With PET-MAD-S 1.6 (machine-learned potential), we obtain for Cs5RbCl6 (space group P2/m, no. 10) a Voigt–Reuss–Hill shear modulus of 12.60 GPa and an aggregate Young's modulus Y (VRH) of 30.71 GPa.
Calculations on ZrMoIr2Si2 (space group Pmc2_1, no. 26) (under 2 GPa) with r²SCAN yield a volume per atom of 14.9 Å³/atom.
Calculations on In2PSb (space group R3m) (at 8 GPa) with PBEsol yield a cell parameter a of 4.193 Å, a c of 20.77 Å, a density of 6.023 g/cc, an average nearest-neighbor distance of 2.520 Å, a minimum first-shell coordination distance d_min of In of 2.455 Å and a distance from In to its farthest first-shell neighbor of 2.698 Å.
Calculations on 10H-carborundum (space group P3m1, no. 156) (under 15 GPa) with GFN1-xTB (tight binding) yield a reciprocal of the direction-averaged inverse hole effective mass of 1.075 m_0. Experimentally, SiC (phase not stated) at ambient pressure has a hole mass of 1 m_e (mean value).
Calculations on Zr2CN (space group Imma, no. 74) with PBEsol yield a density of 7.058 g/cc, an average nearest-neighbor distance of 2.302 Å, a cell parameter a of 6.522 Å, a lattice parameter b of 9.225 Å and a c of 6.521 Å.
Calculations on Na2PdO6 (space group R-3, no. 148) with PBE yield an enthalpy of formation of -0.55 eV/atom.
Calculations on HfNbO4 (space group P2_12_12, no. 18) with r²SCAN yield an enthalpy of formation of -3.28 eV/atom.
Calculations on K3ClI2 (space group P-3m1, no. 164) (+1.2% (11-20) biaxial strain) with r²SCAN yield an energy relative to the unstrained structure of 0.849 meV atom⁻¹ and a mean in-plane normal stress in the tension-positive convention of 0.283 GPa.
Calculations on W3Hf5Si6Ge2 (space group Pmm2, no. 25) (uniaxial strain ε = -2.4% along [010]) with PBEsol yield a cell parameter a of 3.257 Å, a lattice parameter b of 7.910 Å, a c of 10.25 Å, a density of 11.05 g/cc, an average nearest-neighbor distance of 2.616 Å and a minimum first-shell coordination distance d_min of Ge of 2.580 Å.
With PBE, we obtain for S (space group P3121) (remark: doubtful: it relaxed to a cell whose proportions differ from the given one's by over 8%) a calculated energy gap of 2.42 eV. As measured, S (orthorhombic, Fddd) has a band gap of 2.6 eV.
With LDA, we obtain for TiSi3C4 (space group P3m1, no. 156) a reciprocal of the direction-averaged inverse hole effective mass of 0.577 m_0, a Voigt–Reuss–Hill shear modulus of 101.3 GPa, an aggregate Young's modulus Y (VRH) of 262.0 GPa, a stiffness matrix element C11 of 425.1 GPa and a stiffness matrix element C12 of 116.0 GPa.
With PBE+D3(BJ), we obtain for GaSbTe3 (space group C2/m, no. 12) an enthalpy of formation of -0.09 eV/atom.
Calculations on Pb2HfZrO6 (space group Fm-3m, no. 225) with SevenNet-l3i5 (machine-learned potential) yield a minimum optical phonon frequency ω_min at the Γ point (imaginary modes negative) of -166.2 cm-1.
With GW (G0W0 from PBE), we obtain for FeAs2 (space group Pnnm) a calculated smallest direct gap of 0.770 eV.
Calculations on SnSSe (space group P-6m2, no. 187) (same cell size and shape as MoSSe) with PBE+D3(BJ) yield a calculated energy gap of 0.00 eV. In the lab, SnSSe (alloy, P-3m1) shows a band gap of 1.59 eV (nanostructure, diffuse reflectance).
With PBE, we obtain for SrMn2Si2 (space group P4mm, no. 99) a volume per atom of 22.9 Å³/atom.